PBE+D3(BJ) predicts that ordered In0.5Al0.5Te [#187] has an average volume per atom of 33 Å³ per atom. DFT (PBEsol) gives the Si_Al defect (site 1 of 5) in Co2NiCu2Al5 [#99] (doped with 20% silicon) (remark: doubtful) a net spin magnetization integrated over the cell of 0.231 μ_B and a maximum atom-resolved spin moment of 0.326 μ_B. DFT-LDA gives YInScAlN4 [#8] a calculated lowest direct band-gap energy E_dir of 1.913 eV. PBE+D3(BJ) gives La3YGe2I4 [#6] a mean separation ⟨d⟩ between lanthanum and its 6 closest neighbors of 3.156 Å and a mean separation ⟨d⟩ between yttrium and its 6 closest neighbors of 3.055 Å. DFT (PBE) predicts that the (11-20) facet of ordered Ta0.5Nb0.5C [#187] (slab thickness = 6.0 Å) has an electronic DOS in a window of about ±0.2 eV centered on the Fermi energy of 0.428 states/eV per atom. HSE06@PBE gives a sheet of BiSbSe2Te [R3m] (1 layer) a calculated band-gap energy of 1.4 eV. As measured, bulk BiSbSe2Te (phase not stated) has a band gap of 0.3 eV (single crystal, approximate, bulk gap of topological insulator). r2SCAN+rVV10 predicts that ε-InSe has a hole eff. mass (directional harmonic avg.) of 0.182 mₑ. In experiments on InSe (gamma-rhombohedral, R3m), the hole mass is 0.17 m_e (along c, quoted measured value from earlier work). DFT (PBEsol) predicts that NiCu2 [#71] has a Fermi velocity averaged over the Fermi surface of 4.692 10⁵ m/s. optB86b-vdW gives Hf2CN [P4/mmm] an electronic DOS in a window of about ±0.4 eV centered on the Fermi energy of 0.223 states/eV per atom and a HfN–HfC mixing energy (Fm-3m endmembers as reference) of -63.88 meV/atom. PBE+D3(BJ) predicts that the (100) facet of B2Te5 [#87] (slab thickness = 12.0 Å) has an E_vac − E_CBM of 4.4 eV. DFT (r2SCAN) predicts that ordered ZnS0.8Te0.2 [#119] has a hole eff. mass (directional harmonic avg.) of 0.477 mₑ. optB88-vdW gives the Al_Ga^0 defect in GaAlInN3 [#156] (supercell of 24 atoms) a calculated largest gap near EF of 1.293 eV and a calculated ε(lowest unoccupied) − ε(highest occupied) of 1.293 eV. PET-MAD-S 1.6 (machine-learned potential) gives GaAl3PSb3 [Cm] (remark: without LO-TO splitting) a top zone-centre optical mode of 396 cm^-1. MACE-MPA-0 (machine-learned potential) predicts that the (11-20) surface of ZnSiP2 [P3m1] (5.6 Å film) has a surface formation energy of 0.4 J/m^2. DFT (PBE) gives a film, in (101) orientation, of CuO (~8 Å thick, outermost O replaced by S) an electronic DOS in a window of about ±0.2 eV centered on the Fermi energy of 0.415 states/eV per atom, a spin polarization near the Fermi level of 2.13 % and a maximum atom-resolved spin moment of 0.357 μ_B. DFT (PBE) gives F substituting for O (3-fold site) in SnSiO4 [Cmmm] (1 in 16) (remark: doubtful: it includes the strain energy of another functional's geometry) an energy of substitution of 1.3 eV. DFT (PBEsol) gives CuRh3 [#221] a Hill-averaged Poisson ratio of 0.314, a longitudinal sound velocity vl (polycrystalline) of 5.823 km/s, an isotropic aggregate VS of 3.031 km/s and a Debye temperature ΘD from the average sound velocity of 428.2 K. DFT (PBE) gives a film, in (110) orientation, of FeRh (~10 Å thick, outermost Fe replaced by Mn) a magnetic moment per atom of 2.2 Bohr magnetons per atom. DFT (PBE) predicts that the (0001) facet of hexagonal close-packed Al (slab thickness = 4.7 Å) has an average nearest-neighbor distance of 2.855 Å, a vertical distance between the film's topmost and bottommost nuclei of 2.393 Å and a minimum distance between any two atoms of 2.855 Å. hybrid DFT (HSE06) predicts that the (11-20) facet of MgGeN2 [#156] (slab thickness = 9.6 Å) has an E_vac − E_VBM of 5.6 eV. DFT (r2SCAN) gives the Al_i^0 defect in Ga2AlNAs2 [#6] (supercell of 24 atoms) a max. displacement of host atoms of 1.089 Å. DFT (r2SCAN) predicts that the V_Al^0 defect (next to 6 Al, 2 Rh and 6 Ru) in Ru2RhNiAl4 [#25] (supercell of 32 atoms) has an electronic DOS in a window of about ±0.4 eV centered on the Fermi energy of 0.463 states/eV per atom. DFT (PBE) gives a neutral W vacancy (site 4 of 4) in W4Ge3Si5 [Pm] (24-atom cell, from the pure elements) (remark: doubtful: it includes the strain energy of another functional's geometry) an energy of formation of 2.0 eV. DFT (PBEsol) gives Ga4PN3 [#215] an enthalpy of formation of -0.4 eV/atom.